Calculated properties

Q: What does SevenNet-0 (machine-learned potential) give for Bi2SeTe2 [R-3m] (remark: doubtful: it includes the strain energy of another functional's geometry)?
A: The formation energy per atom is -0.3 eV per atom.
When it is measured, the formation enthalpy is -102 kJ/mol (at 298 K, by electromotive force measurements).

Task: estimate the DFT (LDA) result for CdIn2SnO4 [P-3m1] (remark: doubtful: it includes the strain energy of another functional's geometry).
Answer: formation energy per atom -1.2 eV per atom

Q: What does SevenNet-0 (machine-learned potential) give for Sb2Hf2O7 [Fd-3m]?
A: The formation energy per atom is -2.4 eV per atom.

Task: estimate the DFT-PBE result for CTi3O8 [R3m] (remark: doubtful: it includes the strain energy of another functional's geometry).
Answer: formation energy per atom -2.4 eV per atom

Q: What does DFT (LDA) give for PbZn6S7 [R3m]?
A: The formation energy per atom is -0.9 eV per atom.

Task: estimate the DFT-PBE result for Co20Ga3C6 [Fm-3m].
Answer: formation energy per atom 0.0 eV per atom

Q: What does DFT-PBE give for Fe2AlO4 spinel [Fd-3m] (remark: doubtful: it includes the strain energy of another functional's geometry)?
A: The formation energy per atom is -1.8 eV per atom.

Q: What does DFT-PBEsol give for Li6CTe [P-6m2]?
A: The formation energy per atom is -0.1 eV per atom.

Q: What does DFT-PBE give for Au2ZnGeS4 [I-42m]?
A: The formation energy per atom is -0.2 eV per atom.

Q: What does rSCAN give for CdZn4O5 [I-4m2] (remark: doubtful: it includes the strain energy of another functional's geometry)?
A: The formation energy per atom is -1.6 eV per atom.

Q: What does DFT-r2SCAN give for Li2MgPb [P63/mmc]?
A: The formation energy per atom is -0.3 eV per atom.

Task: estimate the PBE+D3(BJ) result for BiSbSTe2 [R3m].
Answer: formation energy per atom -0.2 eV per atom

Q: What does WC give for Mg4Se3Te [P3m1] (remark: doubtful: it includes the strain energy of another functional's geometry)?
A: The formation energy per atom is -1.1 eV per atom.

Q: What does DFT (LDA) give for AuSbMo2O8 [P2]?
A: The formation energy per atom is -1.9 eV per atom.

Task: estimate the DFT-PBE result for Co2Ni3Si10 [I4/mmm] (remark: doubtful: it includes the strain energy of another functional's geometry).
Answer: formation energy per atom -0.4 eV per atom

Task: estimate the rVV10 result for PbGeO2 [P4/nmm].
Answer: formation energy per atom -1.2 eV per atom

Task: estimate the MACE-MPA-0 (machine-learned potential) result for HfZr2TiO8 [P-4m2].
Answer: formation energy per atom -3.4 eV per atom

Task: estimate the DFT-PBE result for hafnium silicate [P-4m2].
Answer: formation energy per atom -2.6 eV per atom
Experiment gives HfSiO4 (hafnon (zircon structure), I41/amd) a formation enthalpy of -2050.6 kJ/mol, or -3.5422 eV/atom (298 K, drop solution calorimetry).

Q: What does DFT (LDA) give for α-PbO2-type germanium dioxide (remark: doubtful: it includes the strain energy of another functional's geometry)?
A: The formation energy per atom is -2.0 eV per atom.
In the lab, GeO2 (phase not stated) shows a formation enthalpy of -580 kJ/mol (298 K).

Task: estimate the DFT (LDA) result for Fe7Ni [C2/m].
Answer: formation energy per atom 0.0 eV per atom

Q: What does PET-OMat-S (machine-learned potential) give for TiAs [F-43m]?
A: The formation energy per atom is -0.3 eV per atom.
As measured, TiAs (P63/mmc) has a formation enthalpy of -149.7 kJ/mol.

Q: What does vdW-DF2 give for gamma-silicon nitride [Fd-3m]?
A: The formation energy per atom is -0.9 eV per atom.
Experimentally, it has a formation enthalpy of -1.149 eV/atom (powder, oxide melt drop solution calorimetry).

Task: estimate the MACE-MPA-0 (machine-learned potential) result for Pb2ZrHfO6 [Fm-3m].
Answer: formation energy per atom -2.6 eV per atom

Q: What does PET-OMat-S (machine-learned potential) give for Co2InGe [Fm-3m]?
A: The formation energy per atom is 0.1 eV per atom.

Q: What does SevenNet-l3i5 (machine-learned potential) give for SrPbRu2O6 [I-42m]?
A: The formation energy per atom is -1.3 eV per atom.

Q: What does PET-OMAD-S (machine-learned potential) give for Zr8Mo4CN3 [P-3m1]?
A: The formation energy per atom is -0.6 eV per atom.

Task: estimate the DFT-PBEsol result for lanthanum oxyiodide [P4/nmm].
Answer: formation energy per atom -3.0 eV per atom

Task: estimate the DFT-PBEsol result for Hg5SeTe4 [I4/mmm].
Answer: formation energy per atom -0.1 eV per atom

Q: What does PET-MAD-S 1.6 (machine-learned potential) give for Li4AgI5 [R-3m]?
A: The formation energy per atom is -1.3 eV per atom.

Task: estimate the PW91 result for LaTaCl8 [P2] (remark: doubtful: it includes the strain energy of another functional's geometry).
Answer: formation energy per atom -1.7 eV per atom

Task: estimate the DFT-PBEsol result for In3PSb2 [P3m1].
Answer: formation energy per atom -0.1 eV per atom

Task: estimate the DFT-PBEsol result for La5Ge3 [P63/mcm].
Answer: formation energy per atom -0.7 eV per atom